compound & symmetry & system & method & remark & result & experimental value \\
\hline
CsMg4PAs2 & P4/mmm & +1% biaxial strain in the (100) plane & MACE-MPA-0 (machine-learned potential) & - & volume 27.4 Å³/atom & - \\
CdBeSSe & P3m1, No. 156 & - & DSH & - & theoretical smallest direct gap 2.270 eV & - \\
lanthanum yttrium thallium selenide (La$_2$YTl$_3$Se$_6$) & C2/m, No. 12 & - & SevenNet-l3i5 (machine-learned potential) & - & formation energy -1.44 eV/atom & - \\
Hf2Pd & I4/mmm & - & DFT-LDA & doubtful: the cell isn't fully relaxed & volume 18.3 Å³/atom & volume = 19.48 Å³/atom (diffraction) \\
niobium vanadium molybdenum carbide (Nb$_2$VMoC$_4$) & R3m, No. 160 & - & BEEF-vdW & - & formation energy -0.36 eV/atom & - \\
B$_2$NP & P-4m2, No. 115 & 4 GPa & r2SCAN meta-GGA & without LO-TO splitting & highest zone-center phonon frequency 935 cm-1 & - \\
PtAgCu & I4mm & - & r2SCAN+SOC & - & density of states within about 0.2 eV of the Fermi level 0.420 states/eV per atom & - \\
intermetallic Ca$_2$AgSn & P4/mmm, No. 123 & - & BLYP & - & density of states within about 0.2 eV of the Fermi level 0.435 states/eV per atom & - \\
silver indium germanide (Ag$_3$In$_2$Ge) & P6/mmm, No. 191 & - & r2SCAN meta-GGA & - & density of states within about 0.2 eV of the Fermi level 0.434 states/eV per atom & - \\
ordered MgPbS$_{0.5}$Se$_{1.5}$ & P3m1, No. 156 & at the lattice parameters of Mg$_2$Hg$_2$SSe$_3$ & PBE0 & - & theoretical smallest direct gap 2.374 eV & - \\
Tl2TeSeO6F2 & Pm & - & r2SCAN meta-GGA & - & density 6.216 g/cm³; mean distance to the nearest neighbour 1.934 Å; lattice constant a 4.486 Å; lattice constant b 7.086 Å; lattice constant c 6.376 Å; β of the conventional cell 99.03 ° & - \\
ordered Sc$_{0.5}$In$_{0.5}$N & R-3m, No. 166 & - & optB88-vdW & - & theoretical band gap 1.04 eV & - \\
intermetallic Ti$_2$ZnGa$_3$ & R-3m, No. 166 & - & r2SCAN meta-GGA & - & density of states within about 0.2 eV of the Fermi level 0.563 states/eV per atom; Drude plasma energy (mean over directions) 2.586 eV; Drude plasma energy (in the basal plane) 2.657 eV; Drude plasma energy (along c) 2.438 eV; resistivity times mean free path, ρλ (mean over directions) 20.88 10⁻¹⁶ Ω m²; resistivity times mean free path, ρλ (in the basal plane) 20.04 10⁻¹⁶ Ω m² & - \\
ordered CdS$_{0.5}$Te$_{0.5}$ & R-3m, No. 166 & 2 GPa & rVV10 & - & volume 24.3 Å³/atom & - \\
platinum digermanide & Fm-3m, No. 225 & - & HSE06 hybrid DFT & - & highest zone-centre vibration of the computed cell 226.8 cm⁻¹ & - \\
Sr3Lu2O5Te & P4/mmm & - & HSE06 hybrid DFT & - & density 6.517 g/cm³; mean distance to the nearest neighbour 2.426 Å; lattice constant a 4.302 Å; lattice constant c 11.29 Å; mean distance from the Lu site to its 5 nearest neighbours 2.150 Å & - \\
ordered PbZnS$_{0.5}$TeSe$_{0.5}$ & Pm, No. 6 & - & DFT (PBEsol) & - & mean electron effective mass 0.22 m_e & - \\
Na$_2$WOCl$_5$ & I4mm, No. 107 & - & r2SCAN meta-GGA & - & lowest optical phonon at the zone centre (negative if imaginary) -74.60 cm⁻¹ & - \\
GaSF & R3m & at 6 GPa & rVV10 & - & lowest optical phonon at the zone centre (negative if imaginary) 120.8 cm⁻¹ & - \\
ordered Mg$_{0.5}$Zn$_{0.5}$RhN & P4/mmm, No. 123 & - & DFT (PBEsol) & - & bulk modulus 173 GPa & - \\
intermetallic YCoAl$_2$ & Cmcm, No. 63 & - & HISS & - & theoretical band gap 0.00 eV & - \\
ditantalum silicide & I4/mcm, No. 140 & under uniaxial strain of -1.2% in the [100] direction & DFT (PBEsol) & - & lowest optical phonon at the zone centre (negative if imaginary) 107.1 cm⁻¹ & - \\
cesium strontium aluminum iodide (CsSrAlI$_6$) & P312, No. 149 & - & HSE06 hybrid DFT & - & theoretical band gap 3.35 eV & - \\
LaAlSb2S6 & R3m & - & r2SCAN+D3(BJ) & - & formation energy -0.96 eV/atom & - \\